First-principles data

zinc-blende CdTe (F-43m), +1% biaxial strain in the (001) plane by PET-OMAD-S (machine-learned potential) (remark: without LO-TO splitting) -> highest optical phonon frequency at Γ 143 1/cm [expt.: unstrained CdTe (F-43m): highest zone-centre phonon = 141 cm⁻¹ (Raman scattering)]
ilmenite-type cadmium titanate by PBE+U -> theoretical direct band gap 3.338 eV [expt.: CdTiO3 (R-3): band gap = 4.0 eV (film, 151.04 nm, UV-Vis transmission)]
cubic AgRh₃ (Pm3̄m) by LDA -> alloy formation energy referenced to the Fm3̄m phases of rhodium and silver 292.3 meV per atom
Ag2InGe (P4/mmm) by SevenNet-0 (machine-learned potential) -> softest optical mode frequency at q = 0 (negative if unstable) 37.90 1/cm
B2 AuY (Pm-3m) by r²SCAN -> near-Fermi-level density of states (DOS, window half-width ≈ 0.2 eV) 0.524 states/eV per atom, average electron speed at the Fermi level 6.874 10⁵ m/s, direction-averaged Drude plasma frequency 5.530 eV, product of resistivity and electron mean free path, averaged over directions 12.21 10⁻¹⁶ Ω m²
tetragonal B₃N₂As (I4̄m2), -1.6% biaxial strain in the (001) plane by PBEsol -> a-axis lattice constant 2.786 angstrom, c 12.22 angstrom, D_calc 4.740 g/cm³, mean nearest-neighbor separation 1.682 angstrom, shortest As–neighbor distance in the first coordination shell 1.943 angstrom, distance from arsenic to the furthest atom in its first coordination sphere 1.943 angstrom
tetragonal TiMoCu₂ (P4mm) by PBEsol -> near-Fermi-level density of states (DOS, window half-width ≈ 0.2 eV) 1.049 states/eV per atom, average electron speed at the Fermi level 2.136 10⁵ m/s, direction-averaged Drude plasma frequency 3.464 eV, Drude plasma frequency for light polarized in the basal plane 3.578 eV, ωp ∥ c 3.224 eV, product of resistivity and electron mean free path, averaged over directions 11.31 10⁻¹⁶ Ω m²
tetragonal SnPb₂S₂Se (I4/mmm) by PET-OMAD-S (machine-learned potential) -> Hill shear modulus 23.74 GPa, VRH Young's modulus 61.92 GPa, stiffness matrix element C11 84.58 GPa, stiffness matrix element C12 60.96 GPa, stiffness matrix element C13 11.50 GPa, stiffness matrix element C33 136.4 GPa
rock-salt strontium telluride by PET-OMAD-S (machine-learned potential) -> average volume per atom 36.1 Å^3/atom
LiGa3 (Pm-3m), on the lattice of ScGa3 by PBEsol -> mean nearest-neighbor separation 2.867 angstrom, mean distance between the lithium site and the 12 closest atoms 2.867 angstrom
Ca3MgO4 (Pm-3m) by PBE+D3 (remark: doubtful: the cell and its end members may not have kept one structure) -> mixing energy relative to CaO and MgO in the Fm3̄m structure 99.92 meV per atom
CrB-type nickel monoboride, +3% biaxial strain in the (001) plane by rev-vdW-DF2 -> average volume per atom 8.3 Å^3/atom [expt.: unstrained NiB (Cmcm): volume = 8.02 Å³/atom (diffraction)]